| Formula | Space group | System | Functional | Remark | Result | measured |
|---|---|---|---|---|---|---|
| tetragonal RuPt | No. 141 | - | r²SCAN | - | resistivity times mean free path, ρλ (in the basal plane) 4.864 10⁻¹⁶ Ω m²; resistivity times mean free path, ρλ (along c) 9.529 10⁻¹⁶ Ω m² | - |
| cubic K2PdH6 | No. 225 | - | HSE | - | computed band gap 4.41 eV | - |
| cubic K2HfRuO6 | No. 225 | - | SevenNet-0 (machine-learned potential) | - | lowest optical phonon at the zone centre (negative if imaginary) 38.83 cm⁻¹ | - |
| CuAu-ordered CuAlSe2 | P-4m2 | - | LDA | - | lowest optical phonon at the zone centre (negative if imaginary) 57.05 cm⁻¹ | - |
| tetragonal CaAu4ZnIn | No. 119 | - | SevenNet-l3i5 (machine-learned potential) | - | energy of formation -0.46 eV/atom | - |
| orthorhombic Pb4SiGe3 | No. 25 | - | GGA-PBEsol | - | volume 29.4 Å³/atom | - |
| monoclinic Ba2SiSe4 | No. 11 | - | rev-vdW-DF2 | doubtful: it includes the strain energy of another functional's geometry | energy of formation -1.48 eV/atom | - |
| tetragonal Y3PdAg2 | No. 123 | at 0.5 GPa | r²SCAN | without LO-TO splitting | top optical phonon 162 cm-1 | - |
| tetragonal Cu2ZnSnS4 | No. 82 | (001) in-plane biaxial strain of +3.6% | r2SCAN+SOC | - | volume 20.3 Å³/atom | unstrained Cu2ZnSnS4 (I-4): volume 20.02 Å³/atom (293 K, diffraction) |
| tetragonal NaBiS2 | No. 141 | - | N12 | - | energy of formation -0.67 eV/atom | - |
| Sr2AsBr | R-3m | - | mBEEF | - | volume 34.0 Å³/atom | - |
| hexagonal ZrNbAlC | No. 187 | - | HSE | - | density of states within about 0.2 eV of the Fermi level 0.284 states/eV per atom | - |